Simulation summary

In4AsNSb2 (space group Pm)
functional: N12
In2AsSb–In2NSb mixing energy (Pmc21 endmembers as reference): 46.05 meV per atom

AlB2P2As (space group C2, No. 5)
functional: HSE06
theoretical VBM–CBM gap: 1.27 eV

Mg4NiZn (space group Fmmm, No. 69)
functional: r2SCAN
N(E) within ~0.4 eV of EF: 0.388 states/eV per atom

Ge9C (space group Imm2, No. 44)
functional: PET-MAD-S 1.6 (machine-learned potential)
lowest ω_opt(Γ) (< 0 if imaginary): 70.93 cm⁻¹

NaFeGe2O6 (space group C2/c)
functional: HSE06
remark: not the ground state
largest local magnetic moment (spin contribution): 4.162 Bohr magnetons
experiment: ordered moment 4.09 μB (single crystal, for Fe, single-crystal neutron diffraction)

RbZn2BO3Br2 (space group R32), Cl substituting for Br, 1 in 8
functional: r2SCAN
theoretical maximum gap around the Fermi energy: 4.309 eV
theoretical ε(lowest unoccupied) − ε(highest occupied): 4.309 eV
experiment: undoped RbZn2BO3Br2 (R32): optical gap 5.79 eV (UV absorption edge)

full-Heusler Rh2NiSn, copper on the nickel site (Cu_Ni), 1/8 substitution
functional: r2SCAN
remark: doubtful: the cells may be in different spin or electronic states, so their differences needn't come from the stated change
N(E) within ~0.4 eV of EF: 0.693 states/eV per atom
spin polarisation in the vicinity of the Fermi level: -58.61 %
net spin magnetisation per cell: 9.529 Bohr magnetons

BaSrGa4Te8 (space group C222, No. 21)
functional: r2SCAN
atomic volume: 35.0 Å3/atom

RuIrPd (11-20) surface (space group P3m1, No. 156), d_slab = 5.4 Å
functional: PBEsol
N(E) within ~0.2 eV of EF: 1.366 states/eV per atom

Sc5SiTe4 (100) surface (space group I4/m, No. 87), d_slab = 9.1 Å
functional: r2SCAN
mean NN distance: 2.733 Å
geometric slab thickness excluding atomic radii: 8.699 Å
shortest interatomic distance: 2.579 Å

HfGeS (space group P4/nmm, No. 129)
functional: r2SCAN
remark: doubtful: it includes the strain energy of another functional's geometry
formation energy: -1.19 eV/atom

SrCa2MgAu4 (10-10) surface (space group R-3m, No. 166), d_slab = 5.7 Å
functional: r2SCAN
remark: doubtful
N(E) within ~0.2 eV of EF: 0.599 states/eV per atom

Mg2AgAlTe4 (space group I-42m), Zn substituting for Al, 1 in 5
functional: PBEsol
ΔE_sub: 1.07 eV

V8N (space group P4_2/mnm, No. 136)
functional: PET-OMAD-S (machine-learned potential)
K0: 194 GPa

VNi5 (space group C2/m, No. 12)
functional: MEAM (force field)
atomic volume: 11.7 Å3/atom

MoTlOI4 (space group C2, No. 5), two-dimensional crystal, thickness 1 layer
functional: rVV10
remark: not the ground state
me*: 0.40 mₑ